Within PBEsol, a two-dimensional (2D) nanosheet of HfSnSSe₃ (ε_biax = +3% in plane) is found to have an E(ε) − E(0) of 14.55 meV/atom and a mean in-plane 2D stress (positive = tensile) of 1.419 N/m.
Within PBE, Mg2TiSnO6 in R3 is found to have a directionally averaged hole effective mass (harmonic mean) of 1.601 mₑ.
Within PBEsol, beta-GaAlO₃ ((001)-plane biaxial strain: -1%) is found to have a directionally averaged hole effective mass (harmonic mean) of 3.362 mₑ, an E(ε) − E(0) of 2.526 meV/atom and an average in-plane normal stress (+ tensile, − compressive) of -3.639 GPa.
Experiment gives unstrained ZnSe (zincblende, F-43m) a band gap of 2.67 eV. 6H-zinc(II) selenide (+3% strain along [1-100], no Poisson relaxation) was studied in r2SCAN, where its calculated minimum direct energy gap equals 1.791 eV.
Within HSE06@PBE, a two-dimensional (2D) nanosheet of platinum(IV) sulfide (PtS₂) is found to have a calculated minimum direct energy gap of 2.711 eV.
A two-dimensional (2D) nanosheet of MoSeTe was studied in WC, where its calculated minimum direct energy gap equals 1.381 eV.
In the lab, SiO2 (P3221) shows a volume of 12.56 Å³/atom (diffraction). Within non-SCC DFTB (tight binding), silicon dioxide (SiO₂) in #33 is found to have a volume per atom of 14 Å^3/atom.
Within PBE, PtNi₃Si₄ in #146 is found to have an electronic DOS in a window of about ±0.2 eV centered on the Fermi energy of 0.396 states/eV per atom.
As measured, unstrained SiC (3C, F-43m) has a smallest direct gap of 6.0 eV (298 K). Within r²SCAN+D4, 6H-carborundum ((11-20)-plane biaxial strain: +1.2%) is found to have a calculated minimum direct energy gap of 3.468 eV.
Within SevenNet-0 (machine-learned potential), selenium(IV) oxide (SeO₂) in #92 is found to have an ω_max(Γ) of the simulation cell of 838.4 cm-1.
Within rev-vdW-DF2, In in Fm-3m is found to have an electronic DOS in a window of about ±0.2 eV centered on the Fermi energy of 0.476 states/eV per atom and an avg. Fermi velocity v_F of 13.73 10⁵ m/s.
Y2PTe2S in P-3m1 was studied in MACE-MPA-0 (machine-learned potential), where its formation energy equals -0.9 eV per atom.
MoWS4 in P-6m2 was studied in r2SCAN (remark: doubtful: it includes the strain energy of another functional's geometry), where its formation energy equals -1.0 eV per atom.
WTiC2 in P-6m2 was studied in PBEsol, where its electronic DOS in a window of about ±0.2 eV centered on the Fermi energy equals 0.364 states/eV per atom and its avg. Fermi velocity v_F equals 6.143 10⁵ m/s.
In experiments on unstrained FeS2 (Pnnm), the highest zone-centre phonon is 455 cm⁻¹ (Raman scattering). marcasite iron disulphide (+1.6% strain along [001], no Poisson relaxation) was studied in LDA (remark: without LO-TO splitting), where its highest phonon wavenumber at q = 0 (without LO–TO splitting) equals 486 cm-1.
Experiment gives unstrained BAs (F-43m) a smallest direct gap of 4.12 eV (298 K, ellipsometry). cubic BAs in F-43m (-0.8% biaxial strain in the (001) plane) was studied in GW (G0W0@PBE), where its calculated minimum direct energy gap equals 4.072 eV.
2H-copper(I) aluminate in #194 ((0001)-plane biaxial strain: -2.4%) was studied in PET-OMat-S (machine-learned potential), where its softest optical mode frequency at q = 0 (negative if unstable) equals 77.15 cm-1.
Experiment gives GaSb (F-43m) a highest zone-centre phonon of 226 cm⁻¹ (by Raman scattering, on a bulk sample). Within PBE+D3, zinc-blende GaSb in F-43m (-1.6% uniaxial strain along [001]) (remark: without LO-TO splitting) is found to have a highest phonon wavenumber at q = 0 (without LO–TO splitting) of 217 cm-1.
LaH₂F in #191 (uniaxially strained by +1% along [11-20]) was studied in HSE06@PBE, where its calculated minimum direct energy gap equals 3.228 eV.
Within PET-MAD-S 1.6 (machine-learned potential), Mg₂In₂O₅ in #194 ((11-20)-plane biaxial strain: -2%) is found to have an E(ε) − E(0) of 5.437 meV/atom and an average in-plane normal stress (+ tensile, − compressive) of -3.311 GPa.
Within r2SCAN, ordered Sn₀.₅Ge₀.₅Se₀.₁₂₅Te₀.₈₇₅ in #8 is found to have a formation energy of -0.2 eV per atom.
Within PBE, Sr₂ZrNbO₆ in #123 (under an applied pressure of 1.5 GPa) is found to have a calculated bandgap of 0.0 eV.
Ni₄Cu₃In₇ in #156 (under an applied pressure of 20 GPa) was studied in PBEsol (remark: doubtful), where its electronic DOS in a window of about ±0.4 eV centered on the Fermi energy equals 0.718 states/eV per atom.
Within PBE, ordered Mg₀.₅Zn₀.₅Al₂O₄ in #216 ((001)-plane biaxial strain: +1.2%) is found to have a density of 3.921 g/cc, an average distance from each atom to its closest neighbor of 1.932 angstrom, a minimum first-shell distance around O of 1.923 angstrom, a longest O bond length in the first coordination shell of 1.982 angstrom and an ε_zz (z normal to the (001) plane) of -1.305 %.